Relaxed structures from a DFT study of interstitial Fe in MgF2 (P42/mnm)

They can include metastable forms and reference structures, such as a clean host or a free molecule. Learned potentials proposed many of the starting structures, and made any amorphous part.

A periodic cell (F128FeMg64, atomic moments summing to 2.1 μB), relaxed in r2SCAN:
193
Lattice="-9.2388 -9.2388 0 9.2388 -9.2388 0 0 -9.2388 12.1788" pbc="T T T"
F -3.222 -12.456 0.007
F 1.4 -12.459 0.001
F 7.703 -10.679 0.004
F 3.212 -10.64 -0.001
Fe -6.93 -9.238 0.002
Mg 0.008 -9.232 0
Mg 4.612 -9.246 0
Mg -4.422 -9.136 0.009
F 6.024 -7.851 0.001
F 1.408 -7.838 0
F -1.384 -5.989 0.002
Mg -4.614 -4.623 -0.001
Mg -0.004 -4.617 0
Mg 4.613 -4.616 0.005
F 1.42 -3.267 0.004
F -5.879 -10.816 0.13
F -0.918 -17.587 1.523
Mg -2.307 -16.167 1.519
Mg 2.354 -16.133 1.542
F -3.703 -14.775 1.519
F 0.919 -14.766 1.523
F -0.903 -12.952 1.518
F 3.714 -12.949 1.527
Mg -2.294 -11.557 1.524
Mg 2.312 -11.551 1.523
F 0.911 -10.154 1.52
F 5.5 -10.168 1.527
F -3.659 -10.13 1.541
F -0.881 -8.313 1.529
F 3.712 -8.327 1.522
Mg -2.272 -6.906 1.549
Mg 2.313 -6.928 1.522
F -3.709 -5.538 1.534
F 0.908 -5.531 1.532
F -0.911 -3.711 1.541
F -5.545 -13.003 1.555
Mg -6.986 -11.666 1.603
Mg 6.887 -11.583 1.551
F -8.549 -10.412 1.629
F -5.294 -8.144 1.622
F -3.213 -17.083 3.042
F 1.409 -17.101 3.029
F -1.396 -15.26 3.037
Mg 0.007 -13.861 3.042
F -3.214 -12.466 3.04
F 1.403 -12.461 3.046
F -6.03 -10.64 3.043
F -1.391 -10.644 3.048
F 3.217 -10.637 3.046
Mg 0.006 -9.241 3.045
Mg 4.618 -9.241 3.046
F 1.406 -7.843 3.042
Mg -0.019 -18.506 3.059
F 3.191 -15.217 3.078
Mg -4.608 -13.877 3.054
Mg 4.614 -13.864 3.057
F -7.815 -12.542 3.13
F 6.005 -12.48 3.07
F 7.754 -10.617 3.076
Mg -4.584 -9.243 3.074
F -3.142 -7.865 3.079
F -1.395 -6.011 3.072
F 3.224 -6.029 3.051
Mg -0.009 -4.634 3.064
F 0.895 -19.413 4.579
F -0.897 -17.563 4.569
F 3.724 -17.558 4.575
Mg -2.299 -16.172 4.561
Mg 2.302 -16.179 4.571
F -3.702 -14.78 4.569
F 0.904 -14.777 4.567
F 5.524 -14.782 4.575
F -5.513 -12.947 4.572
F -0.902 -12.948 4.56
F 3.713 -12.943 4.578
F 8.323 -12.943 4.576
Mg -2.304 -11.557 4.562
Mg 6.909 -11.553 4.586
Mg -6.916 -11.548 4.59
Mg 2.314 -11.548 4.567
F -3.709 -10.165 4.585
F 0.913 -10.154 4.565
F 5.508 -10.156 4.577
F -0.89 -8.325 4.575
F 3.713 -8.323 4.565
Mg -2.3 -6.933 4.59
Mg 2.307 -6.935 4.562
F 0.896 -5.55 4.586
Mg -0.004 -23.091 6.092
F -1.413 -19.871 6.099
F 3.213 -19.867 6.095
Mg -4.621 -18.471 6.087
Mg 0.001 -18.484 6.092
Mg 4.616 -18.472 6.095
F -3.207 -17.084 6.08
F 1.406 -17.089 6.088
F -6.026 -15.254 6.078
F -1.394 -15.251 6.077
F 3.211 -15.258 6.091
F 7.833 -15.247 6.101
Mg -4.615 -13.865 6.086
Mg 0.006 -13.852 6.085
Mg 4.614 -13.865 6.094
F -7.832 -12.463 6.101
F -3.213 -12.471 6.078
F 1.409 -12.459 6.087
F 6.013 -12.466 6.102
F -1.403 -10.635 6.077
F 3.214 -10.627 6.09
Mg 0.004 -9.245 6.083
F 1.407 -7.851 6.083
F -3.216 -7.844 6.102
F -0.917 -22.176 7.61
Mg -2.32 -20.783 7.617
Mg 2.313 -20.782 7.617
F -3.723 -19.393 7.609
F 0.907 -19.393 7.613
F -0.889 -17.56 7.602
F 3.708 -17.563 7.614
F -5.514 -17.542 7.6
Mg -6.943 -16.17 7.588
Mg -2.29 -16.163 7.593
Mg 2.307 -16.168 7.612
Mg 6.924 -16.16 7.617
F -8.346 -14.77 7.607
F -3.704 -14.774 7.603
F 0.907 -14.774 7.6
F 5.522 -14.768 7.619
F -5.515 -12.928 7.593
F -0.904 -12.936 7.603
F 3.716 -12.938 7.611
Mg -2.32 -11.546 7.589
Mg 2.317 -11.537 7.607
F -3.729 -10.155 7.603
F 0.895 -10.159 7.604
F -0.91 -8.313 7.594
F -6.042 -15.176 9.049
Mg -0.012 -23.079 9.124
F -3.222 -21.695 9.142
F 1.396 -21.688 9.127
F -1.405 -19.872 9.137
F 3.214 -19.874 9.136
Mg 0.002 -18.475 9.133
Mg 4.615 -18.477 9.133
Mg -4.601 -18.449 9.12
F -7.827 -17.077 9.135
F -3.136 -17.1 9.103
F 1.404 -17.079 9.132
F 6.011 -17.074 9.132
F 3.217 -15.254 9.133
F 7.833 -15.251 9.138
F -1.384 -15.237 9.109
Mg 0.007 -13.853 9.122
Mg 4.612 -13.854 9.137
Mg -4.61 -13.844 9.115
F -3.225 -12.468 9.107
F 1.431 -12.501 9.1
F -1.479 -10.613 9.099
F 3.209 -10.614 9.148
Mg -0.036 -9.235 9.104
F 0.926 -23.952 10.623
F 3.712 -22.186 10.647
F 5.501 -19.404 10.65
F 8.28 -17.588 10.64
F -5.312 -17.307 10.552
Mg -6.873 -16.051 10.576
Mg -2.267 -16.134 10.628
F -3.708 -14.768 10.638
F -0.909 -12.941 10.645
Mg -2.346 -11.573 10.63
Mg 2.264 -11.58 10.636
F 0.671 -10.337 10.553
F -0.917 -22.18 10.658
Mg -2.311 -20.788 10.659
Mg 2.307 -20.788 10.656
F -3.702 -19.37 10.654
F 0.909 -19.389 10.656
F 3.71 -17.563 10.657
F -0.879 -17.548 10.652
Mg 2.309 -16.166 10.655
Mg 6.915 -16.159 10.655
F 0.906 -14.768 10.652
F 5.523 -14.763 10.661
F 3.702 -12.945 10.655
F 1.262 -26.135 12.052
F -1.397 -24.498 12.173
F 3.201 -24.449 12.175
Mg 0.006 -23.1 12.172
F -1.404 -19.866 12.177
Mg 9.043 -18.586 12.169
F -3.083 -17.04 12.174
F 3.22 -15.257 12.177
F -3.235 -12.49 12.177

A periodic cell (F128FeMg64, charge -1, atomic moments summing to 3 μB), relaxed in r2SCAN:
193
Lattice="-9.2388 -9.2388 0 9.2388 -9.2388 0 0 -9.2388 12.1788" pbc="T T T"
F -1.383 -15.237 0.005
Mg 4.613 -13.85 0.009
F -6.025 -10.636 0.003
Mg -9.23 -9.243 0.005
Mg -4.632 -9.23 0.001
Mg -0.01 -9.225 -0.001
Mg 4.643 -9.225 0.02
F -3.228 -7.832 0
F 1.398 -7.829 0.005
F 6.042 -7.825 0.014
F -1.404 -6.019 0.013
F 3.222 -6.012 0.019
Mg 0.005 -4.631 0.022
F -3.209 -3.234 0.018
F 1.401 -3.225 0.003
F -1.382 -1.416 0.015
F -0.925 -17.573 1.504
Mg -2.288 -16.154 1.53
Mg 2.304 -16.145 1.506
F -3.695 -14.767 1.504
F 0.909 -14.725 1.48
F -5.528 -12.961 1.518
F -0.933 -12.931 1.46
F 3.719 -12.909 1.516
Mg -6.938 -11.558 1.524
Mg 6.93 -11.559 1.535
Mg -2.329 -11.536 1.501
Mg 2.329 -11.498 1.503
F -8.333 -10.146 1.519
F -3.709 -10.139 1.5
F 0.936 -10.096 1.499
F 5.539 -10.148 1.536
F -5.538 -8.311 1.499
F -0.917 -8.321 1.524
F 3.707 -8.334 1.532
Mg -2.32 -6.921 1.527
Mg 2.308 -6.935 1.525
F -3.709 -5.512 1.525
F 0.911 -5.533 1.544
F -0.913 -3.724 1.533
Mg -0.025 -18.47 3.034
F -3.237 -17.055 3.026
F 1.317 -17.006 2.994
F 3.199 -15.191 2.977
Mg -4.606 -13.881 3.027
Mg -0.014 -13.774 2.975
Mg 4.614 -13.835 3.043
F -3.178 -12.501 3.026
F 1.35 -12.333 2.97
F -1.324 -10.68 2.986
F 7.856 -10.666 3.026
F -6.026 -10.631 2.973
Mg -4.629 -9.242 3.043
Mg 0.004 -9.234 3.036
F -3.223 -7.83 3.023
F 1.392 -7.839 3.047
F 3.224 -6.043 3.038
F -1.364 -15.252 3.054
F -7.848 -12.45 3.059
F 6.015 -12.444 3.065
F 3.231 -10.628 3.057
Mg 4.627 -9.234 3.054
F -1.404 -6.022 3.056
Mg -0.003 -4.616 3.063
F 3.654 -17.365 4.354
F 1.102 -14.422 4.39
F -3.576 -10.193 4.392
F 0.916 -19.309 4.543
F -1.045 -17.67 4.509
Mg 2.172 -16.037 4.504
F -3.715 -14.815 4.543
F -5.525 -13.047 4.548
Mg -2.213 -11.559 4.521
Mg -2.301 -16.19 4.571
F 5.517 -14.755 4.561
F -0.9 -12.973 4.564
F 3.692 -12.951 4.575
F 8.306 -12.963 4.572
Mg 2.28 -11.565 4.561
Mg -6.936 -11.491 4.588
Mg 6.961 -11.509 4.586
F 0.909 -10.135 4.568
F 5.532 -10.139 4.569
F -0.935 -8.347 4.566
F 3.702 -8.333 4.57
Mg -2.344 -6.946 4.569
Mg 2.297 -6.94 4.563
F 0.897 -5.548 4.572
F 0.66 -16.318 5.727
F 1.343 -21.706 6.077
F -1.374 -19.829 6.091
Mg 0.153 -18.298 6.092
F -3.239 -17.079 6.106
F 5.904 -17.022 6.076
F -6.026 -15.317 6.092
F 3.22 -15.328 6.089
F -1.54 -15.164 6.095
Mg -4.617 -13.981 6.091
Mg 0.063 -13.995 6.053
Mg 4.62 -13.859 6.091
Mg 9.217 -13.867 6.093
F -3.162 -12.518 6.094
F 1.382 -12.454 6.107
F 6.021 -12.444 6.09
Fe -4.8 -11.108 6.087
F -1.366 -10.678 6.09
F 3.206 -10.642 6.084
Mg -0.01 -9.244 6.091
Mg 4.612 -9.247 6.091
F 1.383 -7.849 6.089
F -1.419 -6.046 6.098
Mg 4.078 -17.909 6.156
F 2.156 -17.781 6.524
F -0.925 -22.19 7.614
Mg -2.278 -20.75 7.597
Mg 2.293 -20.714 7.589
F -3.717 -19.386 7.611
F -5.545 -17.582 7.618
F -0.88 -17.521 7.634
Mg -6.943 -16.181 7.618
Mg -2.305 -16.173 7.619
Mg 6.888 -16.2 7.626
F -8.335 -14.783 7.606
F -3.726 -14.815 7.643
F 5.523 -14.76 7.624
F -5.528 -13.039 7.631
F -0.86 -12.99 7.601
F 3.698 -12.95 7.599
Mg 2.295 -11.555 7.612
F 0.911 -10.14 7.619
F -0.926 -8.346 7.607
F 0.756 -19.487 7.676
Mg 2.267 -16.165 7.662
F 0.952 -14.725 7.69
Mg -2.191 -11.583 7.659
F -3.556 -10.217 7.794
F 3.978 -17.209 7.952
Mg 0.009 -23.082 9.114
F -3.226 -21.686 9.117
F 1.424 -21.706 9.136
Mg -4.619 -18.481 9.134
Mg -0.02 -18.483 9.149
F -7.848 -17.078 9.136
F -3.217 -17.086 9.145
F -6.019 -15.278 9.143
F -1.406 -15.249 9.149
F 7.849 -15.247 9.125
Mg 4.612 -13.844 9.135
F 3.221 -10.641 9.128
Mg 0.002 -9.233 9.146
F -1.449 -19.844 9.161
F 3.212 -19.825 9.2
Mg 4.694 -18.501 9.188
F 1.39 -17.082 9.183
F 6.148 -17.131 9.215
F 3.145 -15.148 9.198
Mg -4.613 -13.874 9.155
Mg 0.011 -13.855 9.164
F -3.161 -12.518 9.155
F 1.397 -12.44 9.161
F -1.312 -10.691 9.195
F 0.908 -24.001 10.64
F -0.91 -22.172 10.635
Mg -2.328 -20.785 10.648
Mg 2.312 -20.772 10.649
F 3.724 -22.176 10.663
F -3.73 -19.389 10.663
F 0.889 -19.39 10.674
F 5.561 -19.412 10.717
F -5.539 -17.568 10.651
F -0.918 -17.556 10.669
F 8.365 -17.555 10.678
F 3.751 -17.544 10.704
Mg -6.937 -16.168 10.655
Mg -2.311 -16.164 10.665
Mg 2.327 -16.166 10.671
Mg 6.967 -16.147 10.674
F -3.716 -14.778 10.678
F 0.9 -14.779 10.692
F 5.536 -14.764 10.652
F -0.902 -12.964 10.687
F 3.728 -12.92 10.668
Mg -2.295 -11.57 10.681
Mg 2.318 -11.54 10.664
F 0.936 -10.133 10.668
Mg 0.012 -23.071 12.146
F 1.398 -26.306 12.175
F 3.214 -24.481 12.162
F -3.228 -21.695 12.166
F 1.409 -21.673 12.17
F -1.412 -19.865 12.167
F 3.235 -19.857 12.171
Mg 4.621 -13.859 12.172

A periodic cell (F128FeMg64, charge +1, atomic moments summing to 2.9 μB), relaxed in r2SCAN:
193
Lattice="-9.2388 -9.2388 0 9.2388 -9.2388 0 0 -9.2388 12.1788" pbc="T T T"
F 1.159 -16.824 0.005
F -1.381 -15.28 0.003
Mg -0.004 -13.845 0.002
F 1.395 -12.453 -0.001
F 7.784 -10.666 0
F -1.425 -10.629 0
F 3.227 -10.648 0
Fe -6.93 -9.239 0
Mg 0.003 -9.238 0.001
Mg 4.616 -9.24 -0.001
Mg 8.967 -9.184 0.003
F -3.165 -7.813 -0.001
F 1.392 -7.83 0.001
F 6.044 -7.85 -0.001
F -6.022 -6.046 -0.001
F -1.39 -5.999 0
F 3.224 -6.025 0.001
Mg -4.618 -4.625 0
Mg -0.002 -4.615 0
F -3.229 -3.24 0
F 1.402 -3.193 0.001
Mg -2.33 -16.144 1.54
F -3.697 -14.757 1.518
F 0.92 -14.701 1.548
F -5.541 -13.014 1.544
F -0.924 -12.958 1.519
F 3.699 -12.973 1.523
Mg -2.289 -11.571 1.538
Mg 6.9 -11.575 1.536
Mg 2.31 -11.549 1.522
F 0.908 -10.152 1.517
F 5.532 -10.15 1.522
F -8.337 -10.134 1.473
F -5.529 -8.342 1.472
F -0.913 -8.328 1.522
F 3.711 -8.327 1.517
Mg -2.282 -6.904 1.535
Mg 2.311 -6.927 1.523
F -3.714 -5.536 1.522
F 0.921 -5.504 1.524
F -0.905 -3.703 1.524
F -0.963 -17.573 1.579
Mg 2.3 -16.051 1.573
Mg -6.921 -11.663 1.572
F -3.659 -10.142 1.576
F 1.41 -17.078 3.013
F -1.397 -15.252 3.049
F -3.222 -12.461 3.049
F 1.394 -12.447 3.048
F -6.031 -10.638 3.013
F 3.228 -10.64 3.037
F 7.852 -10.648 3.031
Mg 0.004 -9.243 3.042
Mg 4.619 -9.233 3.042
F -3.235 -7.83 3.03
F 1.394 -7.836 3.038
F 3.228 -6.028 3.047
Mg -0.009 -18.474 3.075
F -3.231 -17.061 3.055
F 3.237 -15.26 3.074
Mg -4.605 -13.879 3.063
Mg 4.628 -13.855 3.057
Mg -0.013 -13.833 3.064
F -7.856 -12.456 3.074
F 6.017 -12.464 3.053
F -1.387 -10.654 3.052
Mg -4.612 -9.243 3.074
F -1.398 -6.015 3.053
Mg -0.009 -4.624 3.057
F 0.919 -19.378 4.565
F -0.905 -17.564 4.576
F 3.698 -17.578 4.564
Mg -2.307 -16.166 4.578
Mg 2.305 -16.172 4.588
F -3.703 -14.769 4.579
F 0.911 -14.771 4.561
F 5.531 -14.77 4.57
F -5.528 -12.942 4.56
F -0.914 -12.943 4.58
F 3.709 -12.947 4.567
F 8.327 -12.948 4.571
Mg -6.926 -11.545 4.588
Mg -2.311 -11.549 4.577
Mg 2.315 -11.543 4.561
Mg 6.932 -11.547 4.57
F -3.715 -10.152 4.576
F 0.918 -10.143 4.564
F 5.538 -10.144 4.557
F -0.916 -8.332 4.556
F 3.706 -8.33 4.564
Mg -2.314 -6.933 4.57
Mg 2.308 -6.932 4.561
F 0.911 -5.531 4.568
F 1.4 -21.697 6.096
F -1.398 -19.874 6.085
F 3.221 -19.875 6.094
Mg -0.002 -18.478 6.104
Mg 4.62 -18.478 6.104
F -3.221 -17.081 6.093
F 1.396 -17.081 6.093
F -6.019 -15.258 6.082
F -1.394 -15.26 6.095
F 3.218 -15.261 6.097
Mg -4.621 -13.855 6.091
Mg 0.003 -13.859 6.091
Mg 4.617 -13.858 6.088
F -3.223 -12.454 6.094
F 1.401 -12.455 6.082
F 6.013 -12.456 6.084
F -1.398 -10.633 6.093
F 3.224 -10.636 6.085
Mg 0 -9.238 6.075
Mg 4.622 -9.238 6.075
F -3.222 -7.844 6.085
F 1.398 -7.842 6.085
F -1.396 -6.024 6.084
Mg 0.001 -4.623 6.088
F -0.917 -22.187 7.6
Mg -2.313 -20.79 7.601
Mg 2.311 -20.784 7.618
F -3.715 -19.392 7.603
F 0.914 -19.386 7.615
F -5.539 -17.577 7.614
F -0.919 -17.572 7.622
F 3.702 -17.573 7.615
Mg -6.933 -16.171 7.591
Mg -2.313 -16.169 7.608
Mg 2.305 -16.174 7.618
Mg 6.931 -16.168 7.602
F -8.331 -14.775 7.618
F -3.707 -14.768 7.608
F 0.91 -14.77 7.611
F 5.534 -14.773 7.599
F -5.531 -12.947 7.611
F -0.912 -12.947 7.608
F 3.708 -12.946 7.618
Mg -2.306 -11.545 7.609
Mg 2.315 -11.545 7.591
F -3.704 -10.146 7.622
F 0.921 -10.139 7.615
F -0.904 -8.325 7.603
Mg -0.015 -23.076 9.116
F -3.223 -21.704 9.13
F 1.391 -21.689 9.131
F -1.388 -19.895 9.123
F 3.225 -19.881 9.141
Mg -4.611 -18.482 9.104
Mg 0.001 -18.484 9.136
Mg 4.615 -18.474 9.137
F -3.233 -17.07 9.147
F 1.392 -17.077 9.142
F 6.006 -17.063 9.127
F -6.002 -15.26 9.105
F -1.398 -15.253 9.126
F 3.226 -15.27 9.131
F 7.841 -15.256 9.13
Mg -4.611 -13.854 9.122
Mg -0.009 -13.862 9.121
Mg 4.632 -13.884 9.115
F -3.222 -12.463 9.125
F 1.381 -12.456 9.104
F -1.384 -10.648 9.148
Mg -0.008 -9.235 9.105
F -7.828 -17.079 9.165
F 3.209 -10.639 9.166
F 0.92 -23.942 10.634
Mg -2.29 -20.812 10.639
F -3.658 -19.383 10.599
F 8.277 -17.575 10.602
Mg -6.938 -16.054 10.607
Mg -2.281 -16.142 10.643
Mg 6.908 -16.146 10.641
F 3.699 -13.016 10.631
Mg 2.319 -11.666 10.606
Mg -2.338 -11.575 10.643
F -0.923 -22.199 10.662
F 3.698 -22.212 10.655
Mg 2.308 -20.79 10.656
F 0.908 -19.39 10.662
F 5.533 -19.389 10.656
F -5.523 -17.583 10.706
F -0.912 -17.567 10.657
F 3.711 -17.565 10.662
Mg 2.309 -16.168 10.657
F -3.714 -14.775 10.655
F 5.543 -14.758 10.66
F 0.921 -14.743 10.655
F -0.905 -12.942 10.656
F 0.909 -10.136 10.707
F -3.239 -21.676 12.176
F -5.779 -20.131 12.175
Mg -4.348 -18.533 12.176
Mg 4.623 -13.871 12.177

A periodic cell (F52FeMg26, charge +2, atomic moments summing to 3.9 μB), relaxed in r2SCAN with forces of up to 0.10 eV/Å left:
79
Lattice="9.2388 0 -3.0447 0 4.6194 -9.1341 4.6194 9.2388 0" pbc="T T T"
F 10.357 13.072 -10.796
F 8.193 5.455 -10.681
Mg 6.981 7.066 -10.588
F 10.234 8.405 -10.648
F 8.331 10.023 -10.633
Mg 11.578 11.347 -10.627
Mg 4.785 4.614 -9.152
Mg 9.239 4.595 -9.165
F 10.618 6.043 -9.209
F 1.323 6.326 -9.151
F 7.851 12.393 -9.166
F 12.48 12.395 -9.191
Fe 1.705 4.5 -9.111
F 6.011 6.094 -9.148
F 3.328 7.794 -9.138
F 7.926 7.812 -9.089
Mg 4.675 9.211 -9.111
Mg 9.306 9.189 -9.098
F 6.048 10.621 -9.116
F 10.59 10.666 -9.115
F 3.554 5.4 -7.728
F 8.319 5.491 -7.661
F 5.559 3.714 -7.635
Mg 6.987 6.926 -7.582
Mg 2.381 7.055 -7.57
F 5.623 8.34 -7.591
F 10.247 8.327 -7.582
F 3.715 10 -7.565
F 8.381 10.05 -7.582
F 12.951 10.092 -7.593
Mg 11.588 11.521 -7.627
Mg 6.977 11.324 -7.513
F 5.675 12.843 -7.498
F 3.274 3.115 -6.096
F 7.889 3.208 -6.149
Mg 4.588 4.591 -6.116
Mg 9.231 4.629 -6.138
F 5.972 6.021 -6.137
F 10.584 6.047 -6.109
Mg 9.335 9.203 -6.059
F 10.647 10.669 -6.079
F 3.308 7.764 -6.042
F 7.953 7.771 -6.035
Mg 4.672 9.164 -6.035
F 6.027 10.562 -6.02
Mg 6.945 2.45 -4.652
Mg 2.297 2.282 -4.559
F 0.945 3.715 -4.587
F 5.538 3.734 -4.602
F 10.204 3.8 -4.616
F 8.283 5.447 -4.582
F 3.66 5.455 -4.59
Mg 11.56 6.739 -4.591
Mg 2.326 6.885 -4.566
Mg 6.921 6.87 -4.595
F 8.322 10.077 -4.572
F 12.816 10.101 -4.567
F 5.579 8.303 -4.509
F 10.417 8.461 -4.367
F 3.311 3.131 -3.087
F 7.873 3.169 -3.06
Mg 4.615 4.59 -3.084
Mg 9.244 4.585 -3.066
F 6 5.952 -3.104
Mg 11.976 9.284 -3.071
F 1.407 1.399 -2.969
F 6.007 1.43 -3.019
F 10.579 6.009 -3.038
F 12.553 7.537 -3.03
F 3.254 7.748 -2.988
F 7.904 7.696 -3.03
Mg 4.61 9.206 -3.015
Mg 9.055 9.224 -3.028
Mg 2.353 2.463 -1.561
Mg 6.936 6.699 -1.601
F 5.667 8.239 -1.616
F 5.59 3.758 -1.539
F 3.694 5.387 -1.533
F 3.577 0.788 -1.434

A periodic cell (F52FeMg26, charge +3, net moment 5 μB), relaxed in HSE06:
79
Lattice="9.2388 0 -3.0447 0 4.6194 -9.1341 4.6194 9.2388 0" pbc="T T T"
F 10.484 13.098 -10.788
F 10.229 8.488 -10.67
Mg 11.534 11.274 -10.695
Mg 6.948 7.205 -10.604
F 8.253 9.991 -10.629
F 7.997 5.381 -10.512
Mg 9.443 4.624 -9.24
F 10.573 6.178 -9.184
F 12.477 12.399 -9.186
Fe 2.311 4.62 -9.127
Mg 6.514 4.58 -9.066
F 1.342 6.229 -9.117
F 5.933 6.335 -9.128
F 3.286 7.815 -9.145
F 7.98 7.806 -9.086
Mg 4.622 9.24 -9.127
Mg 9.296 9.23 -9.086
F 5.957 10.664 -9.109
F 10.582 10.707 -9.112
F 7.902 12.25 -9.138
F 8.083 5.373 -7.833
F 1.203 3.817 -7.722
F 3.406 5.412 -7.722
F 5.684 3.727 -7.607
Mg 6.971 7.099 -7.551
Mg 2.355 7.161 -7.551
F 10.288 8.427 -7.556
F 5.648 8.487 -7.573
F 3.663 9.979 -7.549
F 8.33 10.005 -7.543
F 12.933 10.044 -7.548
Mg 6.954 11.312 -7.541
Mg 11.555 11.365 -7.535
F 7.899 3.17 -6.165
Mg 4.584 4.619 -6.179
Mg 9.172 4.65 -6.163
F 5.937 6.107 -6.177
F 10.497 6.113 -6.151
F 3.271 3.122 -6.132
F 7.985 7.746 -6.014
F 3.344 7.782 -6.036
Mg 4.676 9.207 -6.004
Mg 9.31 9.209 -6.002
F 5.93 10.71 -6.03
F 10.583 10.689 -6
Mg 2.312 2.311 -4.56
Mg 6.928 2.494 -4.63
F 0.958 3.803 -4.612
F 5.549 3.815 -4.617
F 10.151 3.855 -4.622
F 8.194 5.433 -4.609
F 3.614 5.469 -4.641
Mg 11.511 6.76 -4.614
Mg 6.892 6.9 -4.577
F 12.798 10.132 -4.558
Mg 2.351 6.959 -4.543
F 5.629 8.39 -4.479
F 8.285 10.057 -4.51
F 10.399 8.486 -4.332
F 3.314 3.149 -3.09
F 7.899 3.153 -3.053
Mg 9.186 4.629 -3.079
Mg 4.567 4.652 -3.116
F 5.899 6.078 -3.084
F 10.502 6.053 -3.079
Mg 11.968 9.279 -3.099
F 1.352 1.498 -2.989
F 6.005 1.46 -2.979
F 12.549 7.524 -3.037
F 7.909 7.682 -2.981
F 3.307 7.752 -2.943
Mg 4.659 9.241 -2.941
Mg 9.039 9.236 -2.925
Mg 2.289 2.547 -1.58
F 5.58 3.881 -1.571
Mg 6.888 6.699 -1.569
F 3.595 5.373 -1.547
F 3.421 0.803 -1.399
F 5.838 8.448 -1.398

A periodic cell (F52FeMg26, charge +2, net moment 4 μB), relaxed in HSE06 with forces of up to 0.15 eV/Å left:
79
Lattice="9.2388 0 -3.0447 0 4.6194 -9.1341 4.6194 9.2388 0" pbc="T T T"
F 8.32 5.449 -10.664
F 10.172 8.359 -10.694
F 8.277 10.063 -10.677
Mg 11.545 11.489 -10.686
Mg 6.919 6.904 -10.643
F 10.214 12.933 -10.594
F 7.946 7.738 -9.17
F 3.289 7.814 -9.187
Mg 4.618 9.249 -9.18
Mg 9.243 9.204 -9.172
F 10.62 10.576 -9.195
F 5.963 10.674 -9.153
Mg 4.617 4.585 -9.096
Mg 9.051 4.6 -9.121
F 1.407 6.054 -9.121
F 10.629 6.054 -9.11
F 12.534 12.303 -9.119
F 7.887 12.36 -9.074
Mg 4.715 13.825 -9.108
F 6.023 6.028 -9.05
F 5.679 3.619 -7.694
Mg 2.337 7.065 -7.692
F 5.602 8.429 -7.657
Mg 11.559 11.311 -7.691
F 3.576 5.465 -7.596
Mg 6.978 7.085 -7.642
F 10.228 8.386 -7.627
F 8.312 9.994 -7.62
F 12.95 10.018 -7.59
F 3.667 10.063 -7.626
Mg 6.948 11.354 -7.636
F 8.209 5.405 -7.523
Mg 11.615 7.07 -7.545
F 1.174 3.838 -7.411
F 3.325 2.914 -6.076
F 7.87 3.161 -6.13
Fe 6.352 4.493 -6.083
Mg 2.718 4.65 -6.102
Mg 9.425 4.618 -6.104
F 10.637 6.105 -6.102
F 5.953 6.321 -6.084
F 3.271 7.783 -6.105
F 7.97 7.782 -6.09
Mg 4.635 9.206 -6.108
Mg 9.306 9.206 -6.066
F 5.968 10.634 -6.081
F 10.668 10.629 -6.07
F 1.128 3.84 -4.708
F 8.172 5.389 -4.691
F 10.197 3.725 -4.584
F 3.571 5.452 -4.59
F 5.637 8.419 -4.554
Mg 2.352 2.102 -4.535
Mg 6.975 2.097 -4.469
F 5.675 3.617 -4.468
Mg 11.614 6.925 -4.534
Mg 7.011 7.063 -4.521
F 10.263 8.351 -4.543
F 8.335 9.986 -4.52
F 12.997 10.048 -4.541
F 3.253 3.147 -3.099
Mg 4.633 4.591 -3.08
Mg 9.208 4.59 -3.072
F 10.588 6.03 -3.091
F 6.003 6.053 -3.118
F 6.024 1.336 -2.974
F 1.352 1.442 -3.022
F 7.904 3.107 -3.049
F 7.95 7.748 -2.992
F 3.328 7.8 -2.997
F 12.585 7.762 -2.991
Mg 4.694 9.194 -3.011
Mg 9.3 9.164 -2.985
F 3.696 5.479 -1.573
F 3.71 0.841 -1.497
Mg 2.358 2.281 -1.532
F 5.578 3.725 -1.537
Mg 6.952 6.884 -1.517
F 5.64 8.342 -1.493

A periodic cell (F52FeMg26, charge +1, net moment 3 μB), relaxed in HSE06:
79
Lattice="9.2388 0 -3.0447 0 4.6194 -9.1341 4.6194 9.2388 0" pbc="T T T"
Mg 6.922 6.994 -10.652
F 8.285 10.073 -10.671
F 10.205 12.961 -10.699
F 8.252 5.523 -10.601
F 10.172 8.411 -10.628
Mg 11.535 11.49 -10.648
F 10.633 6.032 -9.162
Fe 2.299 4.623 -9.127
Mg 4.885 4.575 -9.13
Mg 9.227 4.628 -9.112
F 6.037 6.084 -9.123
F 1.141 6.279 -9.124
F 3.219 7.814 -9.129
F 7.855 7.849 -9.128
Mg 4.609 9.242 -9.127
Mg 9.234 9.253 -9.111
F 5.999 10.67 -9.126
F 10.609 10.671 -9.107
F 8.078 12.205 -9.131
F 12.454 12.449 -9.142
F 0.897 3.732 -7.656
F 3.688 5.511 -7.665
F 5.592 3.737 -7.557
F 8.306 5.532 -7.614
Mg 11.541 6.928 -7.596
Mg 2.293 7.044 -7.563
Mg 6.95 6.97 -7.593
F 10.168 8.339 -7.607
F 5.545 8.362 -7.61
F 3.691 10.114 -7.598
F 8.299 10.076 -7.57
F 12.943 10.132 -7.607
Mg 6.929 11.439 -7.565
Mg 11.573 11.531 -7.592
F 3.202 3.217 -6.119
F 7.847 3.208 -6.077
Mg 4.611 4.627 -6.073
Mg 9.202 4.642 -6.094
F 10.603 6.035 -6.102
F 5.981 6.057 -6.1
F 3.246 7.825 -6.06
F 7.853 7.83 -6.063
Mg 4.625 9.227 -6.073
Mg 9.255 9.223 -6.07
F 5.987 10.648 -6.06
F 10.61 10.656 -6.088
Mg 2.299 2.313 -4.56
Mg 6.883 2.333 -4.573
F 0.904 3.72 -4.564
F 5.513 3.733 -4.558
F 10.158 3.788 -4.595
F 3.674 5.514 -4.575
F 8.288 5.526 -4.558
Mg 6.916 6.937 -4.569
Mg 11.507 6.894 -4.572
F 10.151 8.332 -4.551
F 8.314 10.145 -4.556
F 12.865 10.128 -4.608
F 5.543 8.35 -4.545
F 3.231 3.216 -3.061
F 7.848 3.193 -3.059
Mg 9.223 4.611 -3.054
F 5.972 6.04 -3.06
Mg 9.23 9.236 -3.054
Mg 8.952 0.051 -3.035
F 1.396 1.408 -3.001
F 6.003 1.415 -3.023
Mg 4.593 4.638 -3.047
F 10.601 6.015 -3.037
F 3.237 7.808 -3.02
F 7.823 7.832 -3.003
F 12.421 7.781 -3.042
Mg 4.606 9.238 -3.047
Mg 2.289 2.425 -1.555
Mg 6.925 6.82 -1.557
F 3.701 0.894 -1.464
F 5.527 3.751 -1.523
F 3.672 5.502 -1.51
F 5.53 8.353 -1.455
